First-principles data

orthorhombic SrCa5Zn6 (Cmmm) was studied in r²SCAN, where its unit-cell parameter a equals 5.258 angstrom, its b lattice parameter equals 15.77 angstrom, its cell parameter along the c axis equals 7.275 angstrom, its density ρ equals 3.745 g/cm3, its ⟨d_NN⟩ equals 3.145 angstrom and its minimum interatomic distance equals 3.125 angstrom.
monoclinic La8AgCu2 (C2/m) was studied in r²SCAN, where its unit-cell parameter a equals 18.88 angstrom, its b lattice parameter equals 5.278 angstrom, its cell parameter along the c axis equals 7.132 angstrom, its density ρ equals 6.621 g/cm3, its ⟨d_NN⟩ equals 2.968 angstrom and its angle β between the conventional lattice vectors a and c equals 108.2 deg.
Within HSE, Al2BP3 (Imm2) is found to have a unit-cell parameter a of 3.596 angstrom, a b lattice parameter of 10.95 angstrom, a cell parameter along the c axis of 5.252 angstrom, a density ρ of 2.532 g/cm3, a ⟨d_NN⟩ of 2.118 angstrom and a minimum interatomic distance of 1.982 angstrom.
Within r²SCAN, trigonal Ga3Al2SbN3As3 (P31m) is found to have a unit-cell parameter a of 6.101 angstrom, a cell parameter along the c axis of 6.476 angstrom, a density ρ of 5.184 g/cm3, a ⟨d_NN⟩ of 2.101 angstrom and a minimum interatomic distance of 1.884 angstrom.
A substitutional Fe impurity at the Cu site in tetragonal Ir2PtCuAl8 (P422) (1 in 4) was studied in r²SCAN (remark: doubtful: the cells may differ in a second way, such as a distortion that only some of them made, so their differences needn't come from the stated change), where its unit-cell parameter a equals 6.014 angstrom, its cell parameter along the c axis equals 5.401 angstrom, its mean dopant–neighbour distance over the 10 closest atoms equals 2.524 angstrom and its lattice volume change on a per-atom basis equals 4.720 %.
A substitutional C impurity at the P site in hexagonal HfRh6SiP3 (P-6) (11.1% C) was studied in r²SCAN, where its unit-cell parameter a equals 6.930 angstrom, its cell parameter along the c axis equals 3.674 angstrom, its mean dopant–neighbour distance over the 4 closest atoms equals 2.055 angstrom and its lattice volume change on a per-atom basis equals -1.119 %.
A substitutional Pd impurity at the Ir site (4-fold site) in orthorhombic Sr2MgIr3Sb4 (C222) (1 in 9) was studied in r²SCAN, where its unit-cell parameter a equals 6.507 angstrom, its b lattice parameter equals 6.531 angstrom, its cell parameter along the c axis equals 10.98 angstrom, its mean dopant–neighbour distance over the 4 closest atoms equals 2.891 angstrom and its lattice volume change on a per-atom basis equals 0.913 %.
Within r²SCAN, Cu substituting for Pb in PbO2 (Pnma) (1 in 8) is found to have a unit-cell parameter a of 8.288 angstrom, a b lattice parameter of 3.417 angstrom, a cell parameter along the c axis of 5.551 angstrom, a mean dopant–neighbour distance over the 7 closest atoms of 2.136 angstrom and a lattice volume change on a per-atom basis of -1.970 %.
Within HSE, monoclinic Sr2AlGeP (P2_1/m) is found to have a unit-cell parameter a of 7.561 angstrom, a b lattice parameter of 4.257 angstrom, a cell parameter along the c axis of 9.338 angstrom, a density ρ of 3.536 g/cm3, a ⟨d_NN⟩ of 2.603 angstrom and an angle β between the conventional lattice vectors a and c of 107.1 deg.
Sr4HfO6 (R-3c) was studied in r²SCAN, where its unit-cell parameter a equals 9.926 angstrom and its cell parameter along the c axis equals 12.12 angstrom.
A substitutional Na impurity at the Hf site in tetragonal Hf4ZrN4 (I4/m) (1 in 16) was studied in r²SCAN, where its unit-cell parameter a equals 7.211 angstrom, its cell parameter along the c axis equals 4.502 angstrom, its mean dopant–neighbour distance over the 5 closest atoms equals 2.333 angstrom and its lattice volume change on a per-atom basis equals 0.190 %.
Within r²SCAN, Cu2ZnSiS4 (Pc) is found to have a unit-cell parameter a of 6.112 angstrom, a b lattice parameter of 6.369 angstrom and a cell parameter along the c axis of 9.573 angstrom. In experiments on it, a = 6.134 Å (synchrotron powder X-ray diffraction, on the paper's own axes).
Within r²SCAN, Cu substituting for Ge in ZnGeO3 (Pnma) (1 in 8) is found to have a unit-cell parameter a of 5.064 angstrom, a b lattice parameter of 7.350 angstrom, a cell parameter along the c axis of 4.992 angstrom, a mean dopant–neighbour distance over the 6 closest atoms of 1.953 angstrom and a lattice volume change on a per-atom basis of 0.311 %.
A substitutional As impurity at the Si site (next to 5 Ni, 2 Pd and 2 Pt) in monoclinic PtPd2Ni5Si4 (Pm) (1 in 8) was studied in r²SCAN, where its unit-cell parameter a equals 6.115 angstrom, its b lattice parameter equals 3.485 angstrom, its cell parameter along the c axis equals 7.008 angstrom, its mean dopant–neighbour distance over the 9 closest atoms equals 2.502 angstrom and its lattice volume change on a per-atom basis equals 1.573 %.
Within r²SCAN, a substitutional Nb impurity at the W site (next to 2 Ge and 8 Si) in tetragonal ordered W0.5Mo0.5Ge0.5Si1.5 (P4/mmm) (1 in 8) is found to have a unit-cell parameter a of 3.237 angstrom, a cell parameter along the c axis of 15.87 angstrom, a mean dopant–neighbour distance over the 10 closest atoms of 2.650 angstrom and a lattice volume change on a per-atom basis of 0.475 %.
A substitutional N impurity at the C site in orthorhombic TiV2C2 (Immm) (25% N) was studied in r²SCAN, where its unit-cell parameter a equals 2.980 angstrom, its b lattice parameter equals 3.988 angstrom, its cell parameter along the c axis equals 9.176 angstrom, its mean dopant–neighbour distance over the 6 closest atoms equals 2.036 angstrom and its lattice volume change on a per-atom basis equals -1.333 %.
Within r²SCAN, rhombohedral Y3Sc3In2N8 (R-3m) is found to have a unit-cell parameter a of 3.333 angstrom and a cell parameter along the c axis of 64.35 angstrom.
Within HSE, a substitutional Mn impurity at the Cd site (site 5 of 5) in monoclinic ordered CdSe0.375Te0.625 (Cm) (1 in 16) is found to have a unit-cell parameter a of 9.044 angstrom, a b lattice parameter of 18.08 angstrom, a cell parameter along the c axis of 7.823 angstrom, a mean dopant–neighbour distance over the 4 closest atoms of 2.715 angstrom and a lattice volume change on a per-atom basis of -0.560 %.
C substituting for O (5-fold site) in MgCu2O3 (Pmmn) (8.33% C) was studied in r²SCAN, where its unit-cell parameter a equals 4.031 angstrom, its b lattice parameter equals 9.347 angstrom, its cell parameter along the c axis equals 3.215 angstrom, its mean dopant–neighbour distance over the 5 closest atoms equals 2.028 angstrom and its lattice volume change on a per-atom basis equals 1.336 %.
Within GGA-PBEsol, triclinic SnGe5SeTe5 (P1) is found to have a unit-cell parameter a of 4.172 angstrom, a b lattice parameter of 7.231 angstrom and a cell parameter along the c axis of 11.32 angstrom.
Within r²SCAN, LaFeSi2 (Cmcm) is found to have a unit-cell parameter a of 4.161 angstrom, a b lattice parameter of 17.17 angstrom, a cell parameter along the c axis of 4.039 angstrom, a density ρ of 5.774 g/cm3, a ⟨d_NN⟩ of 2.511 angstrom and a minimum interatomic distance of 2.251 angstrom.
A nanosheet of ZrTeHI was studied in r²SCAN, where its unit-cell parameter a equals 3.789 angstrom and its geometric thickness (center to center of the outermost atoms) equals 4.025 angstrom.
Within r²SCAN, a substitutional Rh impurity at the Ga site in zinc-blende GaN (1 in 16) is found to have a unit-cell parameter a of 4.515 angstrom, a mean dopant–neighbour distance over the 4 closest atoms of 2.059 angstrom and a lattice volume change on a per-atom basis of 1.133 %.
Within HSE, orthorhombic TlPbBr3 (Cmcm) is found to have a unit-cell parameter a of 4.436 angstrom, a b lattice parameter of 14.58 angstrom, a cell parameter along the c axis of 11.20 angstrom, a density ρ of 5.970 g/cm3, a ⟨d_NN⟩ of 3.093 angstrom and a minimum interatomic distance of 3.029 angstrom.
Ni2CuAl (R-3m) was studied in GGA-PBEsol, where its unit-cell parameter a equals 2.587 angstrom and its cell parameter along the c axis equals 47.80 angstrom.
Cd2Hg3Zn2Te7 (P1) was studied in r²SCAN, where its unit-cell parameter a equals 4.540 angstrom, its b lattice parameter equals 10.20 angstrom and its cell parameter along the c axis equals 11.14 angstrom.
tetragonal Y2Ni4GeSb3 (P-4m2) was studied in r²SCAN, where its unit-cell parameter a equals 4.271 angstrom and its cell parameter along the c axis equals 10.00 angstrom.
A substitutional Cd impurity at the Zn site (site 1 of 2) in alpha-Zn3V2O8 (1 in 6) was studied in r²SCAN, where its unit-cell parameter a equals 6.173 angstrom, its b lattice parameter equals 11.51 angstrom, its cell parameter along the c axis equals 8.367 angstrom, its mean dopant–neighbour distance over the 6 closest atoms equals 2.236 angstrom and its lattice volume change on a per-atom basis equals 3.288 %.
Within GGA-PBEsol, a (101)-cut slab of Mg2Y3Sc (about 14 Å thick ({301} on the underlying tetragonal axes)) is found to have a unit-cell parameter a of 3.627 angstrom, a b lattice parameter of 12.80 angstrom, a ⟨d_NN⟩ of 3.233 angstrom and a geometric thickness (center to center of the outermost atoms) of 12.35 angstrom.
A substitutional La impurity at the Ca site (4-fold site) in orthorhombic CaHfO3 (Cmcm) (1 in 8) was studied in r²SCAN, where its unit-cell parameter a equals 7.985 angstrom, its b lattice parameter equals 8.057 angstrom, its cell parameter along the c axis equals 8.089 angstrom, its mean dopant–neighbour distance over the 4 closest atoms equals 2.433 angstrom and its lattice volume change on a per-atom basis equals 1.146 %.
A substitutional As impurity at the S site (site 1 of 3) in monoclinic MgZn5S3Se3 (Pm) (1 in 6) was studied in r²SCAN, where its unit-cell parameter a equals 6.760 angstrom, its b lattice parameter equals 3.963 angstrom, its cell parameter along the c axis equals 9.809 angstrom, its mean dopant–neighbour distance over the 4 closest atoms equals 2.449 angstrom and its lattice volume change on a per-atom basis equals 1.224 %.
A substitutional Be impurity at the O site (3-fold site) in orthorhombic Pb3O4 (Pbam) (1 in 16) was studied in HSE, where its unit-cell parameter a equals 7.005 angstrom, its b lattice parameter equals 10.15 angstrom, its cell parameter along the c axis equals 3.470 angstrom, its mean dopant–neighbour distance over the 3 closest atoms equals 2.614 angstrom and its lattice volume change on a per-atom basis equals 0.851 %.